Simulation summary

When trigonal AgCuAl (P3m1) is calculated with PBEsol, the wavenumber of the lowest-lying optical phonon at the Brillouin zone centre (negative if imaginary) is 83.39 1/cm.
When Hg4SSeTe2 (P-42m) is calculated with Stillinger-Weber (force field), the wavenumber of the lowest-lying optical phonon at the Brillouin zone centre (negative if imaginary) is 53.61 1/cm.
We ran PBEsol on cubic LiNiAl₂ (Fm3̄m) and found that its wavenumber of the lowest-lying optical phonon at the Brillouin zone centre (negative if imaginary) is 220.2 1/cm.
We ran PET-OMat-S (machine-learned potential) on rhombohedral NbMoN₂ (R3̄m) and found that its wavenumber of the lowest-lying optical phonon at the Brillouin zone centre (negative if imaginary) is -242.3 1/cm.
We ran PET-MAD-S 1.6 (machine-learned potential) on Sn2GeSi (P-4m2) (at 4.5 GPa) and found that its wavenumber of the lowest-lying optical phonon at the Brillouin zone centre (negative if imaginary) is 41.08 1/cm.
We ran PBEsol on wurtzite aluminum arsenide (P6₃mc) (+4.5% [0001]/[112̄0] shear strain) and found that its wavenumber of the lowest-lying optical phonon at the Brillouin zone centre (negative if imaginary) is 66.84 1/cm and its average ε_∞ is 9.634. Experiment gives unstrained AlAs (F-43m) an electronic permittivity of 8.16.
We ran PBEsol on cubic Al₄Sb₃N (P4̄3m) and found that its wavenumber of the lowest-lying optical phonon at the Brillouin zone centre (negative if imaginary) is 58.87 1/cm.
When EuBaHfTiO6 (F-43m) is calculated with MACE-MPA-0 (machine-learned potential), the wavenumber of the lowest-lying optical phonon at the Brillouin zone centre (negative if imaginary) is -116.0 1/cm.
We ran Tersoff (force field) on hexagonal-diamond germanium (+2.4% isotropic strain within the (101̄0) plane) and found that its wavenumber of the lowest-lying optical phonon at the Brillouin zone centre (negative if imaginary) is 110.5 1/cm.
We ran SevenNet-l3i5 (machine-learned potential) on Ti3Co3Ge2Si (P-6) and found that its wavenumber of the lowest-lying optical phonon at the Brillouin zone centre (negative if imaginary) is 87.95 1/cm.
When orthorhombic Ga₂AsCl (Pmn2₁) (+2% isotropic strain within the (001) plane) is calculated with PBEsol, the wavenumber of the lowest-lying optical phonon at the Brillouin zone centre (negative if imaginary) is 47.52 1/cm.
We ran PBE+D3 on InGaTe2 (P-6m2) and found that its wavenumber of the lowest-lying optical phonon at the Brillouin zone centre (negative if imaginary) is 30.34 1/cm.
We ran PBEsol on orthorhombic TiSi₃O₈ (Cmmm) and found that its wavenumber of the lowest-lying optical phonon at the Brillouin zone centre (negative if imaginary) is 141.7 1/cm and its average ε_∞ is 4.578.
When monoclinic AlB₅N₅P (Cm) is calculated with PET-OMat-S+D3(BJ) (machine-learned potential), the wavenumber of the lowest-lying optical phonon at the Brillouin zone centre (negative if imaginary) is 43.48 1/cm.
When CoNiAl2 (P4/mmm) is calculated with PET-OMAD-S (machine-learned potential), the wavenumber of the lowest-lying optical phonon at the Brillouin zone centre (negative if imaginary) is 181.0 1/cm.
When trigonal TiSnTe (P3m1) is calculated with MACE-MPA-0 (machine-learned potential), the wavenumber of the lowest-lying optical phonon at the Brillouin zone centre (negative if imaginary) is 50.90 1/cm.